Simulation summary

According to r2SCAN+rVV10, the (001) face of Al₂Cu (space group P2/m) (thickness t = 6.5 Å) has a vacuum work function of 4.4 eV.
According to GGA-PBEsol, the (100) face of NbSi₂Ti (space group Immm) (thickness t = 7.1 Å) has a vacuum work function of 3.8 eV.
At the GGA-PBE level, the (101) face of CuO (space group P4₂/mmc) (thickness t = 10.3 Å) shows a vacuum work function of 5.5 eV. Experiment gives CuO (tenorite, C2/c) a work function of 5.3 eV.
At the r²SCAN level, the (001) surface of rock-salt NbC (space group Fm-3m) (4.4 Å film) (remark: doubtful) shows a vacuum work function of 3.2 eV. Experiment gives NbC (Fm-3m) a work function of 4.02 eV (298 K).
According to LDA, the (100) surface of TaSiAs (space group P4/nmm) (5.2 Å film) has a vacuum work function of 4.9 eV.
At the r2SCAN+rVV10 level, the (010) face of ordered NiGe₀.₅Si₀.₅ (space group Pmc2₁) (thickness t = 11.3 Å) shows a vacuum work function of 4.4 eV.
At the GGA-PBEsol level, the (110) surface of NbAs (space group I41md) (7.3 Å film) shows a vacuum work function of 4.1 eV.
At the GGA-PBE level, the (100) face of rutile O₂V (thickness t = 11.5 Å) shows a vacuum work function of 5.8 eV. As measured, O2V (P21/c) has a work function of 4.81 eV.
According to r²SCAN, a free-standing 2D crystal of MoNbS₄ (space group Cm) (2-layer-thick film) has a vacuum work function of 6.2 eV.
According to GGA-PBE, the (100) surface of La2Ni2Ga3Al (space group Cmmm) (8.5 Å film) has a vacuum work function of 3.7 eV.
At the GGA-PBE level, the (001) face of fcc In (thickness t = 9.5 Å) shows a vacuum work function of 3.9 eV. When In (I4/mmm) is measured, the work function is 4.12 eV.
According to GGA-PBEsol, the (010) face of CoMnP (space group Pnma) (thickness t = 3.4 Å) has a vacuum work function of 4.6 eV.